When HfWO5 (hafnium tungsten oxide) (Amm2, no. 38) is calculated with DFT-PBE, the ΔEf is -2.6 eV atom⁻¹.

When antiperovskite GaCr3N (Pm-3m, no. 221) is calculated with WC, the ΔEf is -0.3 eV atom⁻¹.

When GeHf2N4 (I-42d, no. 122) is calculated with DFT-PBE, the ΔEf is -1.0 eV atom⁻¹.

When ordered Zr0.5Ti0.5O2 (Pc, no. 7) is calculated with MACE-MPA-0 (machine-learned potential), the ΔEf is -3.3 eV atom⁻¹. Measurements on ZrTiO4 (orthorhombic alpha-PbO2 type, disordered, Pbcn) find a formation enthalpy of -2015 kJ/mol (powder, 298 K, oxide-melt solution calorimetry with tabulated oxide enthalpies).

We ran PET-OMAD-S (machine-learned potential) on Sc4AlGaN6 (scandium aluminum gallium nitride) (C2, no. 5) and found that its ΔEf is -1.6 eV atom⁻¹.

When AlTaSe4 (aluminum tantalum selenide) (P2/m, no. 10) is calculated with DFT-PBE (remark: doubtful: it includes the strain energy of another functional's geometry), the ΔEf is -0.7 eV atom⁻¹.

We ran DFT-PBE on Ba3Ca2Bi3 (P-4m2) and found that its ΔEf is -0.6 eV atom⁻¹.

When Al4PAsSb2 (Ama2, no. 40) is calculated with DFT (LDA), the ΔEf is -0.3 eV atom⁻¹.